crystal, symmetry, method, mean atomic volume [Å3/atom], expt.
La2SnO, "P4/nmm, tetragonal", r²SCAN, 26.7, -
AlIn2Ga3PAs5, "R3, rhombohedral", LDA, 23.4, -
CoCuAl, "P21/m, monoclinic", GGA-PBEsol, 12.0, -
Ni2AuSn, "I4/mmm, tetragonal", PET-OMat-S (machine-learned potential), 14.8, -
Ca5MgS6, "C2/m, monoclinic", GGA-PBEsol, 21.6, -
Ta3W2Mo, "Cmmm, orthorhombic", GGA-PBEsol, 16.4, -
Li4SO3H4, Pm, GGA-PBEsol, 9.4, -
Y2HfRh2, "P4/mbm, tetragonal", r²SCAN, 21.6, -
Au7Ag6, "R-3m, rhombohedral", r²SCAN, 18.6, -
SnGeO4, "Cmmm, orthorhombic", GGA-PBEsol, 10.8, -
Ga6As5Sb, Cm, GGA-PBEsol, 23.9, -
BaCuAs, P213, GGA-PBEsol, 24.2, -
hexagonal TiB2, -, GGA-PBEsol, 8.4, volume = 8.55 Å³/atom (diffraction)
CrB-type NiB, -, optPBE-vdW, 8.2, volume = 8.02 Å³/atom (diffraction)
PtAuAg10, Cm, PET-OMAD-S (machine-learned potential), 16.5, -
RuCu, P-6m2, MACE-MPA-0 (machine-learned potential), 13.2, -